{"formula": "wurtzite BN", "case": "-1.5% [0001] uniaxial strain", "xc": "r²SCAN", "volume per atom [Å³/atom]": 5.8, "measured": "unstrained BN (F-43m): volume = 5.91 Å³/atom (diffraction)"}
{"formula": "Cd3ZnS4", "sg": "P-43m", "xc": "GGA-PBEsol", "a-axis lattice constant [Å]": 5.705, "mass density [g/cc]": 4.748, "mean nearest-neighbour distance [Å]": 2.406, "minimum distance from S to its nearest neighbors [Å]": 2.340, "distance from S to its farthest first-shell neighbor [Å]": 2.517}
{"formula": "HfZrTi2Si8", "sg": "Cm, no. 8", "case": "(001) in-plane biaxial strain of +2.4%", "xc": "GGA-PBE", "calculated bandgap energy [eV]": 0.00}
{"formula": "Cu2CoSnSe4", "sg": "Fmm2", "case": "-1.5% uniaxial strain along [001]", "xc": "MACE-MPA-0 (machine-learned potential)", "strain energy per atom [meV per atom]": 0.456, "longitudinal stress in uniaxial tension (+) or compression (−) [GPa]": -0.405}
{"formula": "La2FeAlO6", "sg": "P4/mmm", "case": "at 10 GPa", "xc": "vdW-DF-cx", "remark": "doubtful", "highest spin moment of any atom [μ_B]": 2.128}
{"formula": "Ge2SiN4", "sg": "P21/m", "case": "+0.8% biaxial strain in the (001) plane", "xc": "DFT-LDA", "volume per atom [Å³/atom]": 11.6}
{"formula": "CdHg2Te3", "sg": "C2, no. 5", "case": "+3% [100] uniaxial strain", "xc": "GGA-PBE", "strain energy per atom [meV per atom]": 2.166, "longitudinal stress in uniaxial tension (+) or compression (−) [GPa]": 0.698}
{"formula": "Mg2CdZnO4", "sg": "P4/mmm, no. 123", "xc": "HSE06@PBE", "calculated direct gap Eg,dir [eV]": 3.579}
{"formula": "HfNi6Ge3Si3", "sg": "P-6m2, no. 187", "xc": "GGA-PBE", "remark": "doubtful: it includes the strain energy of another functional's geometry", "E_f [eV/atom]": -0.39}
{"formula": "CaSrSn2O6", "sg": "Fm-3m", "xc": "HSE06@PBE", "calculated bandgap energy [eV]": 3.38}
{"formula": "Nb2VN3", "sg": "P-6m2", "case": "+3.6% biaxial strain in the (0001) plane", "xc": "optB88-vdW", "electronic DOS in a window of about ±0.4 eV centered on the Fermi energy [states/eV per atom]": 0.270}
{"formula": "Sr2ZrSnO6", "sg": "Fm-3m, no. 225", "case": "at the lattice parameters of Ba2ZrSnO6", "xc": "MACE-MPA-0 (machine-learned potential)", "remark": "without LO-TO splitting", "top zone-centre optical mode [cm⁻¹]": 711}